We ran rVV10 on CH3Cl [P21/c] and found that its electron effective mass is 2.07 m_e. We ran GGA-PBEsol on La4CuO7 [C2/m] (+1.6% uniaxial strain along [100], other dimensions held) and found that its calculated band gap is 0.00 eV. When monoclinic AgNCO [Pm, No. 6] is calculated with rev-vdW-DF2, the lattice constant a is 3.357 Å, the lattice constant b is 6.039 Å, the lattice constant c is 5.633 Å, the density is 4.539 g/cm³, the mean distance to the nearest neighbour is 1.460 Å and the β of the conventional cell is 106.2 °. We ran PBEsol+D3 on Al2SeS [R3m] and found that its elastic constant C13 is 14.24 GPa, its elastic constant C33 is 45.07 GPa, its elastic constant C44 is 11.47 GPa and its Poisson's ratio (Hill average) is 0.256. We ran HSE on KYHfTiO6 [F-43m] (remark: doubtful: it includes the strain energy of another functional's geometry) and found that its formation energy is -3.06 eV/atom. When VMnFeGa [F-43m] (+1.2% uniaxial strain along [111]) is calculated with GGA-PBEsol, the lattice constant a is 5.698 Å, the density is 8.313 g/cm³, the mean distance to the nearest neighbour is 2.458 Å, the shortest distance from Mn to its first shell of neighbours is 2.457 Å, the longest distance from Mn to its first shell of neighbours is 2.497 Å and the mean transverse strain is -0.294 %. We ran TASK on monoclinic Ag₄C₄N₄Te₃S [Pm, No. 6] (biaxially strained by +4.5% in the (001) plane) and found that its onset of strong absorption (10 per μm) is 3.760 eV, its reflectance at 589 nm is 11.66 %, its refractive index at 589 nm is 2.037, its refractive index at 193 nm is 1.450 and its extinction coefficient at 193 nm is 1.059. We ran r²SCAN on hexagonal MoNbGe₂ [P6̄m2, No. 187] (under an applied pressure of 5 GPa) and found that its volume is 17.1 Å³/atom. We ran optB88-vdW on monoclinic Ba₅YC₆ [C2/m, No. 12] (ε_[010] = -0.75%, uniaxial) and found that its density of states within about 0.4 eV of the Fermi level is 1.123 states/eV per atom. We ran rMS-RPBEl on cubic Mn₇Ru [Im3̄m, No. 229] (remark: doubtful: the cell isn't fully relaxed) and found that its magnetic moment is 1.14 μB/atom. When TlLaIn2Cl6 [R3] is calculated with GGA-PBEsol, the lowest optical phonon at the zone centre (negative if imaginary) is 38.54 cm⁻¹. We ran GGA-PBEsol on orthorhombic InAlPAs [Pmm2, No. 25] (remark: doubtful) and found that its mean electronic relative permittivity is 10.65 and its long-wavelength refractive index (mean over directions) is 3.264. When TaFeP [Pnma] is calculated with WC (remark: doubtful: it includes the strain energy of another functional's geometry), the formation energy is -0.92 eV/atom. When B20 RhGe [P2₁3, No. 198] is calculated with r²SCAN, the formation energy is -0.49 eV/atom. Experiment gives RhGe (Pnma) a formation enthalpy of -110 kJ/mol (by direct synthesis calorimetry). When orthorhombic PdGeS [Pca2₁, No. 29] ((010) in-plane biaxial strain of +1.5%, no out-of-plane cell relaxation) is calculated with optPBE-vdW, the energy relative to the unstrained cell is 5.710 meV/atom and the mean in-plane stress, positive in tension is 3.434 GPa. When HfPd2Cu [I4/mmm] is calculated with BEEF-vdW, the formation energy is -0.61 eV/atom.